First-principles data

When Ti (hcp, P63/mmc) is measured, the work function is 4.17 eV (298.15 K). Within r2SCAN meta-GGA, a (10$\bar{1}$0)-oriented ω-Ti surface (16.7-Å-thick slab) is found to have a work function φ of 3.6 eV.
PtAs (P6$_3$/mmc) was studied in LDA+SOC, where its density of electronic states g(E) within roughly 0.4 eV on either side of the Fermi level equals 0.514 states/eV per atom.
A neutral Ge vacancy (site 3 of 7) in Ge$_7$Si (P3m1) (32-atom cell, Si-rich growth conditions) was studied in DFT (PBE) (remark: doubtful: it includes the strain energy of another functional's geometry), where its formation enthalpy equals 2.0 eV.
a (001)-oriented rocksalt YN surface (14.7-Å-thick slab) was studied in WC (remark: doubtful: it includes the strain energy of another functional's geometry), where its surface energy equals 1.1 J m⁻².
Within DFT (PBEsol), a (101) film of PtPd (about 14 Å thick ({111} on the underlying cubic axes)) is found to have a unit cell dimension a of 2.753 Å, a cell parameter along the b axis of 4.764 Å, a nearest-neighbor distance averaged over all atoms of 2.732 Å and an out-of-plane distance between the outermost atoms of 11.31 Å.
Within DFT-LDA, a neutral Ge vacancy in GeSi$_2$C$_2$Sn (P3m1) (pure-element reservoirs, 24-atom supercell) (remark: doubtful: it includes the strain energy of another functional's geometry) is found to have a formation enthalpy of 1.2 eV.
A (110) surface slab of InScYN$_3$ (about 10 Å thick, with aluminum in place of the outermost yttrium) was studied in DFT (PBE), where its nearest-neighbor distance averaged over all atoms equals 2.116 Å, its out-of-plane distance between the outermost atoms equals 7.101 Å and its nearest-neighbour distance from a substitution site to the rest of the slab equals 1.967 Å.
a (100)-oriented Mo$_3$WN$_2$ surface (Imm2) (8.4-Å-thick slab) was studied in DFT (PBE) (remark: doubtful), where its density of electronic states g(E) within roughly 0.2 eV on either side of the Fermi level equals 0.609 states/eV per atom.
In the lab, HfSrO3 (Pnma) shows a Young's modulus of 219.8 GPa (polycrystal). In the lab, HfSrO3 (orthorhombic perovskite, Pnma) shows a shear modulus of 87.9 GPa (ceramic, 298 K, 91% dense, ultrasonic pulse-echo). Within DFT (PBE), cubic perovskite HfSrO$_3$ is found to have a Voigt–Reuss–Hill shear modulus of 98.31 GPa, an E$_{Hill}$ of 245.4 GPa, an elastic tensor component C$_{11}$ of 343.2 GPa, an elastic tensor component C$_{12}$ of 72.11 GPa, an elastic tensor component C$_{44}$ of 79.13 GPa and a Hill-averaged Poisson ratio of 0.248.
Within DFT (PBEsol), a (10$\bar{1}$1) surface slab of Cd$_2$BaSb$_2$ (thickness t ≈ 7 Å (ordered-cell indices), Sr substitution at the outermost Ba sites) is found to have a nearest-neighbor distance averaged over all atoms of 2.932 Å, an out-of-plane distance between the outermost atoms of 4.368 Å and a nearest-neighbour distance from a substitution site to the rest of the slab of 3.371 Å.
Within r²SCAN+rVV10, a two-dimensional crystal of GaInSe$_2$ (Cm) (layer count 2) is found to have an ionization potential of 5.8 eV.
A neutral O vacancy (next to 3 Ga and 1 Sc) in GaInSc$_2$O$_6$ (P$\bar{3}$m1) (periodic cell with 30 atoms) was studied in DFT (PBEsol), where its average outward breathing displacement of the defect's nearest neighbours equals 0.303 Å and its largest host-atom relaxation distance equals 0.886 Å.
Within DFT (PBE), Al$_4$AsP$_3$ (P$\bar{4}$3m) is found to have an electron effective mass m* of 0.30 m_e.
a (110)-oriented B2 MgAu surface (9.2-Å-thick slab) was studied in PET-OMat-S (machine-learned potential), where its surface energy equals 0.8 J m⁻².
GaBi (P4/nmm) was studied in MS2, where its density of electronic states g(E) within roughly 0.2 eV on either side of the Fermi level equals 0.312 states/eV per atom and its avg. Fermi velocity v$_F$ equals 6.461 10⁵ m/s.
a (11$\bar{2}$0)-oriented Sn$_2$CuAu surface (P$\bar{3}$m1) (8.6-Å-thick slab) was studied in DFT (PBE), where its density of electronic states g(E) within roughly 0.2 eV on either side of the Fermi level equals 0.438 states/eV per atom.
Ba6SiGeO10 (I-42m) was studied in MACE-MPA-0 (machine-learned potential), where its transverse elastic wave velocity in the polycrystal equals 2.466 km s⁻¹ and its elastic-constant Debye temperature T$_D$ equals 313.6 K.
Within HSE06 hybrid DFT, K$_2$SbNbO$_6$ (Pmm2) is found to have a calculated largest gap near E$_F$ of 2.348 eV and a calculated E$_{LUMO}$ − E$_{HOMO}$ of 2.348 eV.
Experiment gives MgGeN2 (Pna21) a band gap of 4.28 eV (film, optical transmittance). Within HSE03, a (100)-oriented orthorhombic MgGeN$_2$ surface (Pna2$_1$) (11.0-Å-thick slab) is found to have a calculated direct band gap of 2.374 eV.
Within PBEsol+D3(BJ), the (111) surface of vacancy-ordered double perovskite Cs2SnCl6 (Fm-3m) (18.6 Å film) (remark: doubtful: it includes the strain energy of another functional's geometry) is found to have a surface energy of 0.2 J m⁻².
Within PBE+D3(BJ), Cl substituting for S in Cd$_2$SSe (R$\bar{3}$m) (on 1 of 7 sublattice sites) (remark: doubtful: it includes the strain energy of another functional's geometry) is found to have a ΔE$_{sub}$ of -0.8 eV.
A neutral Zn vacancy (site 2 of 4) in Zn$_2$MgO$_3$ (Cm) (periodic cell with 24 atoms) was studied in DFT-LDA, where its M$_{tot}$ per cell equals 1.903 μ_B and its largest local spin magnetic moment μ$_{spin}$ equals 0.306 μ_B.
Within DFT (PBEsol), Zn substituting for Ga (site 3 of 4) in Ga4Al2N3As3 (P3m1) (1 in 12) is found to have a density of electronic states g(E) within roughly 0.4 eV on either side of the Fermi level of 0.083 states/eV per atom.
Nb$_2$Pb$_4$AlScO$_{12}$ (Amm2) was studied in DFT (PBE), where its ΔH$_f$ equals -2.2 eV/atom.
Within HSE06@PBE, YKSO (P2/m) is found to have a calculated band gap E$_g$ of 3.4 eV.
Within r2SCAN meta-GGA, Ba substituting for Na in NaH (I4/mmm) (1-in-16 doping, with +1% equibiaxial strain parallel to (001)) is found to have a largest local spin magnetic moment μ$_{spin}$ of 0.070 μ_B.
PrCd$_2$Mg (Fm$\bar{3}$m) was studied in DFT (PBEsol), where its density of electronic states g(E) within roughly 0.4 eV on either side of the Fermi level equals 2.360 states/eV per atom, its spin polarization P close to the Fermi level equals 81.40 % and its largest local spin magnetic moment μ$_{spin}$ equals 2.184 μ_B.
double perovskite ReBa$_2$LiO$_6$ was studied in WC (remark: doubtful: it includes the strain energy of another functional's geometry), where its ΔH$_f$ equals -2.4 eV/atom.
Experimentally, PbSnCs2I6 (alloy, Pnma) has a band gap of 1.35 eV (film, optical absorption onset). PbSnCs$_2$I$_6$ (Pmn2$_1$) was studied in DFT (PBE), where its calculated band gap E$_g$ equals 2.2 eV.
Measurements on AlN (P63mc) find a band gap of 6.1 eV. w-AlN was studied in HSE06 hybrid DFT, where its calculated band gap E$_g$ equals 5.4 eV.
A neutral Zr-on-Nb antisite in MoNbZr$_2$N$_4$ (Pmm2) (periodic cell with 32 atoms) was studied in DFT-LDA, where its average outward breathing displacement of the defect's nearest neighbours equals 0.034 Å and its largest host-atom relaxation distance equals 0.037 Å.
Within DFT-LDA, a neutral Sn vacancy in SnGe$_6$Si (P3m1) (periodic cell with 32 atoms) is found to have a calculated E$_{LUMO}$ − E$_{HOMO}$ of 0.000 eV.